Computed values

Compound  Symmetry  Case  Method  Volume [Å3/atom]  experiment
Li3TaO4  C2/m  -  MACE-MPA-0 (machine-learned potential)  9.7  Li3TaO4 (C2/c): volume 9.43 Å³/atom (293 K, diffraction)
B27 TiSi  -  -  r2SCAN-L  14.7  -
Sn2PbSi  P-6m2  uniaxial strain ∥ [0001]: -1%  HSE  32.1  -
CaHgBr2  R-3m  -  GGA-PBEsol  35.0  -
CaZn5O6  C222  -  PET-OMAD-S (machine-learned potential)  12.5  -
MoAl3  P4/mmm  -  r2SCAN+SOC  15.5  MoAl3 (Cm): volume 15.11 Å³/atom (diffraction)
Au6MgAl  Fm-3m  -  r2SCAN+D3(BJ)-ATM+SOC  16.7  -
Zr3B4  Immm  -  GGA-PBEsol  11.8  -
NiZrO3  R-3  under biaxial strain of +1.5% in the (10-10) plane  r²SCAN  11.5  -
Sc2GaAlN4  P4/mmm  -  PET-OMAD-S+D3(BJ) (machine-learned potential)  9.9  -
β-Al2TiO5  -  -  GGA-PBEsol  10.2  -
CdSe  R3m  -  r2SCAN+rVV10  28.5  CdSe (P63mc): volume 28.05 Å³/atom (diffraction)